Simulation summary

1. CsCl-type rubidium bromide, (110) surface, t_film = 8.6 Å: DFT (PBEsol) CBM depth below vacuum 1.59 eV
2. SnHf2Ba3O9 (P4/mmm, no. 123), rubidium replacing barium (site 2 of 2), site fraction 1/6: DFT (PBEsol) (remark: doubtful) substitution energy E_sub 4.61 eV
3. CrSi2 (P6422), neutral Si-on-Cr antisite, 27-atom cell: DFT-LDA theoretical HOMO-LUMO gap 0.000 eV
4. TaSiC2 (P6_3mc, no. 186), neutral missing silicon atom, calculated in a cell of 32 atoms: revPBE electronic density of states near the Fermi level (within about 0.4 eV) 0.348 states/eV per atom
5. CdHgZnS3 (P3m1), (11-20) surface, 6.1 Å film: HSE06@PBE CBM depth below vacuum 4.09 eV
6. AlIn2Sb2As (Imm2, no. 44), (100) surface, t_film = 8.8 Å: DFT (PBEsol) ionisation energy 4.74 eV
7. Hf2TaNb2C5 (C2/m): DFT (PBEsol) formation energy from the elements -0.83 eV atom⁻¹
8. CuScSi, (10-10)-cut slab, approximately 11 Å thick, indexed in the ordered unit cell, with Mg on the outermost Sc sites: DFT (PBEsol) mean NN distance 2.525 Å, thickness between the outermost atoms 9.975 Å, shortest interatomic distance between a substituted site and the remainder of the film 2.657 Å
9. ordered In0.5Al0.5P0.5Sb0.5 (P3m1, no. 156), cadmium replacing indium, site fraction 1/9: DFT (PBE) electronic density of states near the Fermi level (within about 0.4 eV) 0.132 states/eV per atom
10. BaSi (barium monosilicide) (Cmcm, no. 63), (100) surface, t_film = 7.4 Å: optB88-vdW work function 2.12 eV
11. Bi2Te3 (R-3m), sheet, 2 layers: PBE+D3 ionisation energy 5.00 eV; vs experiment: Bi2Te3 (R-3m): ionisation energy 5.3 eV (photoemission threshold)
12. PbSi3C4 (P3m1, no. 156), gallium replacing lead, site fraction 1/4: DFT (PBE) (remark: doubtful) substitution energy E_sub -3.37 eV
13. ordered CsI0.25Br0.75 (Im-3m, no. 229): MS2 excess enthalpy over a mechanical mixture of Pm-3m CsBr and Pm-3m CsI 13.98 meV atom⁻¹
14. Li2Ba2CS (P-6m2, no. 187), (11-20) surface, t_film = 8.3 Å: MS2 (remark: doubtful: it includes the strain energy of another functional's geometry) surface energy σ 0.48 J/m2
15. δ-hafnium mononitride, neutral missing nitrogen atom, supercell of 32 atoms, under nitrogen-rich conditions: DFT (PBE) (remark: doubtful) energy of formation 2.95 eV
16. Si3As4 (P-43m, no. 215): DFT (PBE) formation energy from the elements -0.01 eV atom⁻¹
17. ordered CdS0.5Te0.375Se0.125 (P3m1, no. 156), phosphorus replacing sulfur (site 2 of 2), dopant: P, 25%: r2SCANh (remark: doubtful) net μ_spin per cell 0.500 μB, maximum local spin moment 0.082 μB
18. cubic La2O3 (Ia-3), Lu substituting for La (site 2 of 2), 1 in 16: AM05 (remark: doubtful: it includes the strain energy of another functional's geometry) substitution energy E_sub 0.05 eV
19. In2SbBi (P4mm, no. 99), freestanding sheet, 2L: PBE+D3(BJ) work function 4.69 eV
20. K2MnS2 (Ibam): DFT (PBE) maximum local spin moment 4.159 μB; vs experiment: ordered moment 2.279 μB (orthorhombic K2MnS2 type, single crystal, for Mn, 4 K, single-crystal neutron diffraction)
21. ordered SnSi1.5Ge0.5C2 (Cm, no. 8), neutral tin on the silicon site (next to 3 C), 30-atom host supercell, chemical potentials taken from the elemental phases: TPSS (remark: doubtful: it includes the strain energy of another functional's geometry) energy of formation 0.36 eV
22. nantokite (cuprous chloride), (110) surface, t_film = 9.4 Å: r2SCAN meta-GGA surface energy σ 0.07 J/m2
23. ordered Hf0.5Ti0.5Si (P2_1/m, no. 11), (010) surface, t_film = 5.6 Å: DFT (PBE) surface energy σ 1.83 J/m2
24. PtSnS2Se2 (P3m1, no. 156), neutral tin on the sulfur site (site 1 of 2), 24-atom host supercell, chemical potentials taken from the elemental phases: PBE+D3(BJ) energy of formation 1.68 eV